First-principles data

CsF6RbTe (P3), neutral Li_i, 27-atom supercell, referenced to the pure elements; GGA-PBEsol; formation energy: -1.13 eV
NbS5Ta (C2); LC-ωPBE (remark: doubtful: it includes the strain energy of another functional's geometry); energy of mixing from Ta2S5 and Nb2S5 in the C2/c structure: 1.595 meV/atom
Fe2O9Sr3Zr (P-3m1); r2SCAN-L; density of states within about 0.4 eV of the Fermi level: 0.216 states/eV per atom; spin polarisation near the Fermi level: -16.16 %; largest spin moment on one atom: 3.076 μB
Mg2N2Zn (C2/m); LDA; computed smallest direct gap: 0.726 eV
InMnV6 (Pm-3), Zn_Mn, 1/4 substitution; HISS; density of states within about 0.4 eV of the Fermi level: 0.614 states/eV per atom
La2S3 (lanthanum(III) sulfide) (R-3c); r²SCAN; formation energy: -2.46 eV per atom; vs lab value: La2S3 (phase not stated): formation enthalpy -296 kcal/mol (298 K)
CrNi4 (I4/m), (110) facet, 11.7 Å thick film; optB88-vdW (remark: doubtful: it includes the strain energy of another functional's geometry); surface energy: 3.07 J/m²
Co4Ir (I4/m), (100) facet, 8.4 Å thick film; r²SCAN; density of states within about 0.2 eV of the Fermi level: 0.854 states/eV per atom; spin polarisation near the Fermi level: -69.77 %; largest spin moment on one atom: 2.162 μB
Cs2ZrCl6 (Fm-3m), (111) surface, 12.0 Å film; HSEsol; computed band gap: 5.10 eV; vs lab value: Cs2ZrCl6 (Fm-3m): optical gap 4.77 eV (nanostructure, UV-visible absorption onset)
ordered Mg0.4Cd0.6S (R-3m), (11-20) facet, 5.6 Å thick film; PBEsol+D3(BJ) (remark: doubtful: it includes the strain energy of another functional's geometry); surface energy: 1.34 J/m²
Mg3HgTe4 (P-43m), Br substituting for Te, 1 in 16; SCAN+rVV10 (remark: doubtful: it includes the strain energy of another functional's geometry); substitution energy: -0.16 eV
O5RbSr2Ta (Immm), (010) facet, 12.5 Å thick film; GGA-PBEsol; ionization energy: 4.91 eV
NPdTi2 (R-3m); HISS; computed band gap: 0.00 eV
CHfN4Y4 (I4/m); r²SCAN; formation energy: -1.77 eV per atom
La2Cu2O5 (Cm), Cl substituting for O (5-fold site), 1 in 20; SevenNet-0 (machine-learned potential); substitution energy: 0.76 eV
Hf2ZnN (R-3m), (11-20) surface, 8.0 Å film; r2SCAN+SOC; density of states within about 0.2 eV of the Fermi level: 0.505 states/eV per atom
O2SrTl2 (R-3m), two-dimensional structure, 3 layers thick; HSE06+D3; computed smallest direct gap: 2.718 eV
Pd6Pt2V (Fmmm), (100) facet, 7.7 Å thick film; r²SCAN; density of states within about 0.2 eV of the Fermi level: 1.037 states/eV per atom
Si2N2O (disilicon dinitride oxide) (Cmc2_1), Ir_Si, 1/24 substitution; HSE; computed widest gap near the Fermi level: 2.177 eV; computed gap between filled and empty levels: 2.177 eV; net spin moment of the cell: 1 μB; largest spin moment on one atom: 0.448 μB
COTi2, (110)-oriented film, ~8 Å thick, outermost Ti replaced by Ni; rev-vdW-DF2; density of states within about 0.2 eV of the Fermi level: 0.579 states/eV per atom
Ag3CaIn (I4mm), (100) facet, 6.2 Å thick film; HISS+SOC (remark: doubtful: it includes the strain energy of another functional's geometry); surface energy: 0.78 J/m²
high-pressure clinoenstatite (MgSiO3) (C2/c), B substituting for Si, 1 in 8; LAK (remark: doubtful: it includes the strain energy of another functional's geometry); substitution energy: 3.95 eV
CoNi7Ge4 (Pm), Cu substituting for Ni (site 2 of 7), 1 in 14; GGA-PBEsol; density of states within about 0.4 eV of the Fermi level: 0.504 states/eV per atom
SiSr4Zn3 (Pmm2), neutral H_i, 32-atom host supercell; optB88-vdW; density of states within about 0.4 eV of the Fermi level: 0.692 states/eV per atom
C3Nb4Ta2 (Cm), neutral V_Ta (site 2 of 2), 27-atom supercell, referenced to the pure elements; GGA-PBEsol; formation energy: 5.19 eV
GeNa2Se3 (P2_1/c), Br_Se (site 2 of 3), 1/24 substitution; LDA (remark: doubtful); computed widest gap near the Fermi level: 0.866 eV; vs lab value: undoped GeNa2Se3 (P21/c): band gap 2.6 eV (absorption edge in optical transmission)
MgCd5Te6 (P-4m2), Sb substituting for Te (site 1 of 3), 1 in 12; GGA-PBEsol (remark: doubtful); net spin moment of the cell: 0.334 μB; largest spin moment on one atom: 0.095 μB
TaWMo2N4 (C2), neutral C interstitial, 24-atom cell, from the pure elements; r²SCAN (remark: doubtful); formation energy: 3.37 eV
MgS4Y8 (I4/m); LDA; density of states within about 0.4 eV of the Fermi level: 0.766 states/eV per atom
AlRh2Ti (I4/mmm), (100) facet, 6.2 Å thick film; r²SCAN; work function: 4.46 eV
MnFeCo2Ni4 (P4/mmm); GGA-PBEsol; lattice constant a: 3.464 Å; lattice constant c: 7.101 Å
Ag2MgPt5 (I4/mmm); PET-MAD-S 1.6 (machine-learned potential); lowest optical phonon at the zone centre (negative if imaginary): 65.94 cm⁻¹